DFT results

Mo3ReS8 in Pmm2, no. 25, +2% biaxial strain in the (010) plane / PBE+D3(BJ) / first-shell Mo bond distance (max.): 2.448 Å / lattice strain perpendicular to the (010) planes: -0.877 %
orthorhombic ordered LiMnP<sub>0.25</sub>As<sub>0.75</sub> in No. 38 / MACE-MPA-0 (machine-learned potential) / incompressibility: 69 GPa
BaSn2P2 in I4/mmm, on the lattice of BaZn2P2 / RPBE / N(E) within ~0.2 eV of E<sub>F</sub>: 0.345 states/eV per atom
cubic lithium oxide (Li<sub>2</sub>O) in No. 225, ε<sub>biax</sub> = +2% in the (111) plane, all other strains zero / rigid-ion Morse (force field) (remark: without LO-TO splitting) / highest Γ-point phonon frequency: 520 1/cm; vs experiment: unstrained Li2O (antifluorite, Fm-3m): highest zone-centre phonon = 520 cm⁻¹ (powder, Raman spectroscopy)
L12 AgPt<sub>3</sub>, -4.5% axial strain along [001] at fixed cross-section / r2SCAN / N(E) within ~0.2 eV of E<sub>F</sub>: 0.818 states/eV per atom / average Fermi velocity: 4.572 10⁵ m/s / strain energy per atom: 29.92 meV per atom / tension-positive uniaxial stress: -14.20 GPa
monoclinic Ge<sub>3</sub>Sb<sub>2</sub>S<sub>3</sub>Te<sub>3</sub> in No. 8, (100) in-plane biaxial strain of +0.75% / SevenNet-l3i5 (machine-learned potential) / volume per atom: 28.9 Å3/atom
InTaN2O in C2/m / PBEsol / average electron effective mass: 0.45 m_0
orthorhombic strontium lead titanium oxide (SrPbTi<sub>2</sub>O<sub>6</sub>) in No. 44 / PBEsol / volume per atom: 12.1 Å3/atom
orthorhombic FeGeSi in No. 46, antiferromagnetic order between adjacent (110) planes / PBEsol / net spin moment: 0.00 μB/atom
tetragonal BaCdSbF in No. 129 / PBE / calculated smallest valence-to-conduction band gap at the same k-point: 0.377 eV
rhombohedral titanium vanadium silicide (TiVSi<sub>2</sub>) in No. 166 / PBE / N(E) within ~0.2 eV of E<sub>F</sub>: 0.709 states/eV per atom / average Fermi velocity: 2.713 10⁵ m/s
tetragonal ordered AlP<sub>0.75</sub>As<sub>0.25</sub> in No. 115 / PBE / harmonic average of the effective mass of holes over crystal directions: 0.334 m_0 / Hill shear modulus: 45.23 GPa / Young's modulus (Voigt–Reuss–Hill average): 113.9 GPa / elastic tensor component C<sub>11</sub>: 147.9 GPa / elastic tensor component C<sub>12</sub>: 30.64 GPa
tetragonal InScPI in No. 99, at a pressure of 3 GPa / optB88-vdW / volume per atom: 24.6 Å3/atom
rhombohedral ordered NiGe<sub>0.25</sub>Si<sub>0.75</sub> in No. 146, (10-10) in-plane biaxial strain of +1.5% / PBE / unit-cell edge length c: 8.135 Å / theoretical density: 6.688 g/cm³ / average nearest-neighbor distance: 2.386 Å / minimum distance from Ge to its nearest neighbors: 2.469 Å / first-shell Ge bond distance (max.): 2.532 Å / lattice strain perpendicular to the (10-10) planes: -1.504 %
alpha-magnesium, (11-20) in-plane biaxial strain of -2.4% / PBE (remark: doubtful) / strain energy per atom: 6.750 meV per atom
monoclinic zirconium tungsten nitride (ZrWN) in No. 8 / r2SCAN / average of the 3 shortest interatomic distances from the Zr site: 2.221 Å